Simulation summary

* ordered NiGe₀.₂₅Si₀.₇₅ [#146], +2.4% biaxial strain in the (0001) plane, other dimensions held: DFT-LDA DOS within ~0.2 eV of EF 0.385 states/eV per atom
* WCoAs [P4/nmm]: DFT-LDA DOS within ~0.2 eV of EF 0.959 states/eV per atom, spin polarization near EF 5.68 %, maximum local spin moment 0.168 Bohr magnetons
* AgCo3 [Pm-3m], on the lattice of RhCo3: DFT (PBEsol) DOS within ~0.2 eV of EF 1.112 states/eV per atom, average Fermi velocity 3.088 10⁵ m/s, spin polarization near EF -75.13 %, maximum local spin moment 1.727 Bohr magnetons
* CuCo [#141]: DFT (PBEsol) DOS within ~0.2 eV of EF 0.973 states/eV per atom, average Fermi velocity 2.884 10⁵ m/s, spin polarization near EF -66.09 %, maximum local spin moment 1.638 Bohr magnetons
* copper dialuminide [#164], on the lattice of NiAl2: DFT (PBEsol) DOS within ~0.2 eV of EF 0.237 states/eV per atom, free-carrier plasma energy averaged over all directions 7.680 eV, ωp (basal plane) 8.375 eV, Drude plasma frequency for light polarized along c 6.056 eV, directionally averaged resistivity–mean free path product 9.771 10⁻¹⁶ Ω m², bulk resistivity × MFP, basal plane 8.626 10⁻¹⁶ Ω m²
* NbTiZrN₃ [#44], -0.75% uniaxial strain along [100]: DFT (r2SCAN) DOS within ~0.2 eV of EF 0.389 states/eV per atom
* FeB-type hafnium monosilicide, +1.5% biaxial strain in the (001) plane: DFT-LDA DOS within ~0.2 eV of EF 0.224 states/eV per atom
* ReSSe, sheet: DFT (r2SCAN) DOS within ~0.2 eV of EF 0.548 states/eV per atom
* Ga₂NAs [#156], -1.2% biaxial strain in the (0001) plane: DFT (PBE) DOS within ~0.2 eV of EF 0.138 states/eV per atom, strain energy 2.787 meV/atom, avg. in-plane stress (+ = tension) -2.161 GPa
* B2 W₀.₅Mo₀.₅: DFT (PBE) DOS within ~0.2 eV of EF 0.524 states/eV per atom, average Fermi velocity 6.206 10⁵ m/s, G_VRH 136.6 GPa, isotropic Young's modulus in the Voigt–Reuss–Hill (VRH) scheme 353.0 GPa, elastic stiffness constant C11 492.6 GPa, elastic stiffness constant C12 177.4 GPa
* PdCoGe2 [Pmn21]: DFT (PBE) DOS within ~0.2 eV of EF 0.467 states/eV per atom
* Hf3MoN4 [Cmmm]: DFT (PBEsol) DOS within ~0.2 eV of EF 0.267 states/eV per atom
* Ti4In2CO [P-3m1], -1.5% biaxial strain in the (0001) plane, other dimensions held: DFT-LDA DOS within ~0.2 eV of EF 0.513 states/eV per atom
* TaNb2 [Fmmm], -2.4% biaxial strain in the (001) plane: DFT (PBE) DOS within ~0.2 eV of EF 1.461 states/eV per atom, average Fermi velocity 4.587 10⁵ m/s, strain energy 14.27 meV/atom, avg. in-plane stress (+ = tension) -5.240 GPa
* ZrTaCN [#160]: DFT (PBEsol) DOS within ~0.2 eV of EF 0.295 states/eV per atom, average Fermi velocity 7.637 10⁵ m/s
* ReNbSe₂Te₂ [#187], at 3 GPa: PW91 DOS within ~0.2 eV of EF 0.937 states/eV per atom
* TlNaTe₂ [#119]: DFT (PBEsol) (remark: doubtful) DOS within ~0.2 eV of EF 0.320 states/eV per atom, average Fermi velocity 9.980 10⁵ m/s
* ZnTa₃ [#25]: DFT (PBEsol) DOS within ~0.2 eV of EF 0.900 states/eV per atom, average Fermi velocity 3.003 10⁵ m/s
* alpha-Sn [Fd-3m]: LAK DOS within ~0.2 eV of EF 0.035 states/eV per atom, G_VRH 23.55 GPa, isotropic Young's modulus in the Voigt–Reuss–Hill (VRH) scheme 57.87 GPa, elastic stiffness constant C11 58.07 GPa, elastic stiffness constant C12 24.31 GPa, elastic stiffness constant C44 29.43 GPa; vs expt.: C11 69 GPa (inelastic neutron scattering), C12 29.3 GPa (gray tin, 300 K), C44 32 GPa (inelastic neutron scattering data); Sn (I41/amd): shear modulus 20 GPa; Sn (β (tetragonal), I41/amd): Young's modulus 44 GPa
* W₃ZrSi₄ [#25], +4.5% shear strain between [001] and [010]: DFT (PBEsol) DOS within ~0.2 eV of EF 0.426 states/eV per atom, strain energy 13.57 meV/atom, stress in shear 6.379 GPa
* SnZrSe₄, sheet, +1.6% biaxial strain in its plane: DFT (r2SCAN) DOS within ~0.2 eV of EF 0.140 states/eV per atom
* Mo6PtAl [Pm-3], +2.25% uniaxial strain along [111]: DFT (PBEsol) DOS within ~0.2 eV of EF 0.542 states/eV per atom, strain energy 6.007 meV/atom, uniaxial tensile stress (negative in compression) 5.828 GPa
* Pd₂Ge [#194]: DFT-LDA DOS within ~0.2 eV of EF 0.499 states/eV per atom
* Mo₂W [#69]: DFT (PBEsol) DOS within ~0.2 eV of EF 0.569 states/eV per atom, average Fermi velocity 7.372 10⁵ m/s
* WMoSi2C4 [P3m1], -1% biaxial strain in the (0001) plane: DFT-LDA DOS within ~0.2 eV of EF 0.405 states/eV per atom
* In₂Cu [#38], at 2 GPa: MS2 DOS within ~0.2 eV of EF 0.384 states/eV per atom
* FeMnAs₂O₆ [#8], +0.5% biaxial strain in the (001) plane: DFT (PBE) DOS within ~0.2 eV of EF 0.313 states/eV per atom, spin polarization near EF -53.09 %, maximum local spin moment 3.856 Bohr magnetons, strain energy 0.154 meV/atom, avg. in-plane stress (+ = tension) 0.326 GPa
* Ti₃NbSi₄ [#47]: DFT (PBE) DOS within ~0.2 eV of EF 0.619 states/eV per atom
* B2 CoFe [Pm-3m], +3% uniaxial strain along [111]: DFT (PBE) DOS within ~0.2 eV of EF 0.669 states/eV per atom, average Fermi velocity 3.962 10⁵ m/s, spin polarization near EF -54.91 %, maximum local spin moment 2.818 Bohr magnetons, strain energy 9.451 meV/atom, uniaxial tensile stress (negative in compression) 8.728 GPa; vs expt.: unstrained CoFe (Pm-3m): ordered moment 2.9 μB (for Fe, ordered alloy, neutron diffraction and magnetometer)
* GaLi [#227]: RPBE (remark: doubtful) DOS within ~0.2 eV of EF 0.143 states/eV per atom
* WSiC₂ [#156], +2.25% biaxial strain in the (0001) plane: DFT (r2SCAN) DOS within ~0.2 eV of EF 0.237 states/eV per atom, average Fermi velocity 4.849 10⁵ m/s, strain energy 16.51 meV/atom, avg. in-plane stress (+ = tension) 10.28 GPa
* Ga₂SbI [#187]: DFT (r2SCAN) DOS within ~0.2 eV of EF 0.324 states/eV per atom